DFT results

formula & symmetry & system & method & remark & computed band-gap energy [eV] & expt. \\
\hline
Ti3Mo3IrCu & R3, rhombohedral & - & HSE12 & - & 0.00 & - \\
AlBN2 & P-4m2, tetragonal & (001) biaxial strain, ε∥ = +2%, ε⊥ = 0 & mTASK & - & 4.09 & - \\
Hg4Zn4S7Se & P3m1, trigonal & - & HSE06 hybrid DFT & - & 0.69 & - \\
V6AlSn & Pm-3 & - & HSE06 hybrid DFT & - & 0.00 & - \\
MgV2O6 (magnesium metavanadate) & C2/m, monoclinic & (010) biaxial strain, ε = -2.4% & HSE06 hybrid DFT & - & 4.36 & - \\
Mg2Zn3S2Te3 & Imm2 & - & DFT (PBEsol) & - & 0.89 & - \\
LaYIn2O6 & Pmn21, orthorhombic & - & HSE06 hybrid DFT & - & 4.28 & - \\
Na2YBiTe4 & P2/m & -2% biaxial strain in the (100) plane & evGW@r²SCAN & - & 2.34 & - \\
HfZr3Ti2N6 & P-3m1, trigonal & - & DFT (PBEsol) & - & 0.00 & - \\
half-Heusler TiPtGe & F-43m & +2% uniaxial strain along [001], other dimensions held & HSE06 hybrid DFT & - & 1.58 & - \\
elpasolite dicesium sodium yttrium hexachloride & - & - & evGW0@r²SCAN & - & 8.43 & - \\
ZrNi4Au & F-43m, cubic & - & HSE06 hybrid DFT & - & 0.00 & - \\
HfZrHgIn & I4/mmm, tetragonal & P = 15 GPa & HSE06 hybrid DFT & - & 0.00 & - \\
TlPO4 (thallic phosphate) & I-4, tetragonal & - & HSE06 hybrid DFT & doubtful: it relaxed to a cell whose proportions differ from the given one's by over 8% & 3.90 & - \\
Ti3Mn2Fe & P4/mmm, tetragonal & (001) biaxial strain, ε∥ = +3%, ε⊥ = 0 & DFT (PBEsol) & - & 0.00 & - \\
AlNbMo4 & P-3m1, trigonal & - & OFR2 & - & 0.00 & - \\
CaAl2Sb2 & R-3m & on the lattice of CaAl2As2 & HSE06 hybrid DFT & - & 0.29 & - \\
Ni3Sn & P63/mmc, hexagonal & (10-10) biaxial strain, ε = -0.8% & r2SCAN meta-GGA & - & 0.00 & unstrained Ni3Sn (P63/mmc): band gap 0 eV (a metal, no gap) \\
Pt2CuAl & P4mm, tetragonal & - & HSE06 hybrid DFT & - & 0.00 & - \\
Y2NBi & P4/nmm & - & HSE12+SOC & - & 0.00 & - \\
MnGe2I6 & C2/m & on the lattice of MgGe2I6 & rVV10 & - & 1.38 & - \\
In3AlP3As & Amm2, orthorhombic & (010) biaxial strain, ε = -1.2% & r²SCAN+D3(BJ)-ATM & - & 1.45 & - \\
La2Zn2AsSbO2 & P4mm & +0.8% biaxial strain in the (001) plane & DFT (PBEsol) & doubtful: the gap is so narrow that the bands may be crossed or inverted & 0.03 & - \\
MgO (magnesium monoxide) & - & [001] axis strained uniaxially by -1% & WC & - & 4.63 & unstrained MgO (Fm-3m): band gap 7.8 eV \\
Au4SrAs2 & R-3m & - & HSE06 hybrid DFT & - & 0.00 & - \\
HfTi2Te6 & P-31m, trigonal & (0001) biaxial strain, ε∥ = -3%, ε⊥ = 0 & r²SCAN+D3(BJ) & - & 0.00 & - \\
ScGaO3 & R32, rhombohedral & - & HSE06 hybrid DFT & - & 5.74 & - \\
ScInTe2 & R-3m, rhombohedral & - & SCAN & - & 0.00 & - \\
ZrCo3Si2 & P6/mmm, hexagonal & - & r2SCAN meta-GGA & - & 0.00 & - \\
InGaS2Se & Cm, monoclinic & (001) biaxial strain, ε = +1.5% & DFT (PBEsol) & - & 0.29 & - \\
Mg2Zn2STe3 & Pmm2 & - & r2SCAN meta-GGA & - & 1.63 & - \\
Sb2SSeTe & P21/m, monoclinic & - & vdW-DF-cx & doubtful: the gap is so narrow that the bands may be crossed or inverted & 0.04 & - \\